DFT results

AlCr4Mo in F-43m, uniaxial [110] strain of +1.5% by DFT-LDA -> DOS near EF (about ±0.2 eV) 0.658 states/eV per atom
Mo2Nb4Si3Ge in Immm by r2SCAN+D3(BJ) -> heat of formation -0.57 eV/atom
ZnHgMg3Se5 in R3m by r2SCAN meta-GGA -> calculated lowest direct bandgap 1.139 eV
GaB3N2P2, sheet, -2% uniaxial strain in its plane, at right angles to a shortest lattice vector by HSE06 hybrid DFT (remark: doubtful: the cell may not be fully relaxed) -> calculated lowest direct bandgap 3.143 eV
GaNaGeO4 in I-4 by MACE-MPA-0 (machine-learned potential) (remark: without LO-TO splitting) -> top zone-centre optical mode 784 1/cm
TiCd6O8 in Fm-3m, pressurized to 2 GPa by DFT (PBEsol) (remark: doubtful: the gap is so narrow that the bands may be inverted) -> electron band mass 0.19 m₀
YGaI2Cl2 in P-1 by vdW-DF -> calculated energy gap 1.68 eV
Hf2ZrSnS8 in P1 by r2SCAN+D3(BJ) -> cell length a 6.957 angstrom, length of lattice vector b 7.280 angstrom, unit-cell parameter c 11.29 angstrom, crystal density 5.031 g/cm^3, average nearest-neighbor distance ⟨dNN⟩ 2.534 angstrom, d_min(Zr–first shell) 2.542 angstrom
In4LiY5 in P4/mmm, pressurized to 1 GPa by DFT (PBEsol) -> DOS near EF (about ±0.2 eV) 0.675 states/eV per atom
SiP2O6F2 in P-3, (0001) plane strained biaxially by +0.75% by r2SCAN+D3(BJ) -> electron band mass 0.54 m₀
HfO2 in Pbcn, uniaxial [001] strain of -0.75% by SevenNet-0 (machine-learned potential) -> average volume per atom 12.4 Å³ per atom; vs experiment: unstrained HfO2 (P21/c): volume = 11.53 Å³/atom (diffraction)
InLa2O2 in I4/mmm by r2SCAN meta-GGA (remark: doubtful: the average over energy may be far from the value at the Fermi level itself, and can even change the other way) -> DOS near EF (about ±0.2 eV) 0.884 states/eV per atom
1T-Nb2CS2, pressurized to 1.5 GPa by HSEsol -> DOS near EF (about ±0.2 eV) 0.229 states/eV per atom
BaAu2Ge in P63/mmc by HISS -> calculated energy gap 0.00 eV
SrYF5 in P4/mmm by RPA@r2SCAN (remark: doubtful: it includes the strain energy of another functional's geometry) -> heat of formation -4.28 eV/atom
CuP2MoSe6 in C2/m by HSE06 hybrid DFT -> calculated energy gap 0.00 eV
LuYGe2O7 in C2 by DFT (PBEsol) -> average volume per atom 13.8 Å³ per atom
CsRbHgTe in P-43m by HSE06 hybrid DFT -> energy difference ΔE with respect to the F-43m ordered configuration -6.197 meV/atom
Al6Co5Pt in Cmmm, pressurized to 8 GPa by SOGGA -> net spin moment 0.10 Bohr magnetons per atom
Cu3CoSc4 in P4/mmm by PBEsol+SOC -> DOS near EF (about ±0.2 eV) 0.764 states/eV per atom, maximum spin magnetic moment on a single atom 0.618 μ_B, magnitude of the largest atomic orbital magnetic moment 0.038 μ_B
Co2Ru3Ni in Amm2 by DFT (PBEsol) -> average volume per atom 11.9 Å³ per atom
C4H4O2 in P-1, pressurized to 2 GPa by HSE06+D3 -> minimum optical phonon frequency ω_min at the Γ point (imaginary modes negative) 83.25 1/cm
Al2In in P-3m1 by WC -> minimum optical phonon frequency ω_min at the Γ point (imaginary modes negative) 40.63 1/cm
C6I6 in P2_1/c, (001) plane strained biaxially by -1.5% by HSE06+D3 -> average volume per atom 26.4 Å³ per atom; vs experiment: unstrained C6I6 (P21/c): volume = 25.07 Å³/atom (100 K, diffraction)
VTe5 in Cmcm by M06-SX -> calculated energy gap 0.00 eV
TiPdGe in Pnma, -0.5% biaxial strain in the (100) plane by DFT-LDA -> DOS near EF (about ±0.4 eV) 0.441 states/eV per atom, strain energy per atom 0.725 meV/atom, mean in-plane stress σ∥ (positive = tensile) -1.543 GPa
ordered inverse spinel TiZn2O4, (001) plane strained biaxially by -0.75% by DFT (PBEsol) -> calculated energy gap 2.27 eV; vs experiment: unstrained TiZn2O4 (cubic inverse spinel, Fd-3m): optical gap = 3.56 eV (direct Tauc plot, phase assigned within multiphase powder, diffuse reflectance Tauc plot)
CuBa2P2 in Cmc2_1 by r2SCAN meta-GGA -> average volume per atom 29.5 Å³ per atom
Zn2SnCuO4 in P2/m by MACE-MPA-0 (machine-learned potential) -> heat of formation -1.28 eV/atom
RhTi5 in C2/m by vdW-DF3-opt1 -> calculated energy gap 0.00 eV
FrRbMnF5 in Pmmm by r2SCAN meta-GGA -> average volume per atom 20.8 Å³ per atom
MnCoNi2 in Pmmm, +0.75% biaxial strain in the (001) plane by MACE-MPA-0 (machine-learned potential) -> average volume per atom 11.6 Å³ per atom